crystal	space group	case	functional	remark	result	measured
hexagonal Na<sub>3</sub>P	-	-	LAK	-	enthalpy of formation -0.47 eV atom⁻¹	formation enthalpy = -32 kcal/mol (Na3As type)
Fe<sub>4</sub>O<sub>5</sub>	C2/m	-	r²SCAN+U	-	volumetric mass density 5.17 g cm⁻³; formation energy ΔE<sub>cp</sub> relative to the most competing phases 47 meV/atom	-
EuYIF<sub>4</sub>	P4/nmm	-	DFT (r2SCAN)	-	volumetric mass density 5.20 g cm⁻³; formation energy ΔE<sub>cp</sub> relative to the most competing phases 72 meV/atom; cohesive energy E<sub>c</sub> 5.38 eV atom⁻¹	-
TlBa<sub>2</sub>TaO<sub>6</sub>	Fm-3m	-	DFT (r2SCAN)	-	volumetric mass density 8.38 g cm⁻³; formation energy ΔE<sub>cp</sub> relative to the most competing phases -35 meV/atom; cohesive energy E<sub>c</sub> 5.79 eV atom⁻¹	-
LiOsBrF5	P4/n	transition: Néel	r²SCAN linear response	-	linear-response Curie–Weiss temperature Θ<sub>CW</sub> -92 K; width of the magnon spectrum calculated by linear response 14 meV; magnon velocity v<sub>m</sub> calculated by the linear-response method 5.4 km/s	-
CaEu<sub>2</sub>WO<sub>6</sub>	C2/m	-	DFT (r2SCAN)	-	enthalpy of formation -3.03 eV atom⁻¹	-
LiInSe2	Pna21	-	hybrid DFT (HSE06)	-	theoretical direct gap E<sub>g</sub>^dir 2.66 eV	band gap = 2.83 eV (298 K)
cubic CsK<sub>2</sub>Sb	-	-	a fit to the RPA's screening (on r²SCAN's bands)	-	screening wave vector 1.08 Å⁻¹	-
ZrPtC	F-43m	-	DFT (r2SCAN)	-	V/N 16.4 Å³ per atom	-
Fe<sub>3</sub>VO<sub>6</sub>	R3	-	DFT (r2SCAN)	-	site magnetic moment (max.) 3.71 μ_B; saturation magnetic polarisation J<sub>s</sub> 0.35 T; ferromagnetic stabilization energy relative to the lowest competing magnetic order -116 meV per magnetic atom	-
La<sub>3</sub>Y<sub>3</sub>ScPd<sub>3</sub>	P6<sub>3</sub>mc	-	DFT-PBE	-	enthalpy of formation -0.52 eV atom⁻¹	-
SeOF<sub>2</sub>	Ama2	-	DFT (r2SCAN)	-	V/N 16.9 Å³ per atom	SeOF2 (Pca21): volume = 16.44 Å³/atom (diffraction)
Y2SiIBr	P3m1	-	DFT (r2SCAN)	-	ε<sub>∞</sub> (r2SCAN) 11.81	-
LuHO	P4/nmm	-	hybrid DFT (HSE06)	-	theoretical direct gap E<sub>g</sub>^dir 3.22 eV	-
MgV<sub>2</sub>H<sub>7</sub>	I4/mmm	no spin	DFT (r2SCAN)	-	volumetric mass density 3.64 g cm⁻³; cohesive energy E<sub>c</sub> 2.88 eV atom⁻¹; DOS at the Fermi level 0.25 per eV per atom	-
IrTeI	P4<sub>2</sub>/mmc	-	rev-vdW-DF2	-	enthalpy of formation -0.10 eV atom⁻¹	-
LiTiVO<sub>4</sub>	Cmc2<sub>1</sub>	-	r²SCAN+U	-	magnetization M 0.00 μB/atom	-
Ca<sub>2</sub>Mn<sub>3</sub>O<sub>8</sub>	R-3m	-	DFT (r2SCAN)	the magnetic order is undecided	magnetization M 0.69 μB/atom	-
chalcopyrite MgSiP<sub>2</sub>	-	-	r²SCANh	-	theoretical energy gap 2.08 eV	band gap = 2.03 eV (chalcopyrite, 298 K, pseudodirect, E perpendicular to c, photoconductivity)
CsAuBr₄	P2₁/c, no. 14	-	hybrid DFT (HSE06)	-	theoretical energy gap 2.47 eV	-
SrZnAs<sub>2</sub>	Imm2	-	DFT (r2SCAN)	-	magnetization M 0.00 μB/atom	-
Ba2Bi	I4/mmm	-	DFT (r2SCAN)	-	V/N 45.5 Å³ per atom	-
SrLu<sub>2</sub>O<sub>2</sub>F<sub>4</sub>	P2<sub>1</sub>/c	-	hybrid DFT (HSE06)	-	theoretical energy gap 6.45 eV	-
MgH<sub>2</sub>SO<sub>4</sub>F<sub>2</sub>	P2<sub>1</sub>/m	-	HSE06+D3	-	theoretical direct gap E<sub>g</sub>^dir 8.28 eV; volumetric mass density 2.28 g cm⁻³; formation energy ΔE<sub>cp</sub> relative to the most competing phases 45 meV/atom	-
CsRb2LuCl6	Fm-3m	-	r²SCAN0	-	V/N 38.9 Å³ per atom	-
Cs<sub>2</sub>CuAuBr<sub>6</sub>	I4/mmm	-	HSEsol	-	V/N 31.5 Å³ per atom	-
NaU<sub>2</sub>Cl<sub>6</sub>	P-3	-	r²SCAN+rVV10	-	volumetric mass density 5.53 g cm⁻³; formation energy ΔE<sub>cp</sub> relative to the most competing phases 97 meV/atom; cohesive energy E<sub>c</sub> 4.46 eV atom⁻¹; DOS at the Fermi level 0.87 per eV per atom	-
Ba<sub>3</sub>FeSbO<sub>7</sub>	I4mm	-	DFT (r2SCAN)	-	magnetization μ_0M (r2SCAN) 0.00 T	-
Mg<sub>3</sub>AlN<sub>3</sub>	R3m	-	r²SCANh	-	enthalpy of formation -1.06 eV atom⁻¹	-
Ba<sub>2</sub>ZnSe<sub>3</sub>	Pnma	-	HSEsol	-	magnetization M 0.00 μB/atom	-
KBi	P21/c	-	DFT (r2SCAN)	-	V/N 41.4 Å³ per atom	-
Eu<sub>3</sub>SeF<sub>4</sub>	R-3m	-	DFT-PBE	-	volumetric mass density 6.40 g cm⁻³; formation energy ΔE<sub>cp</sub> relative to the most competing phases 21 meV/atom; cohesive energy E<sub>c</sub> 4.94 eV atom⁻¹; DOS at the Fermi level 0.10 per eV per atom	-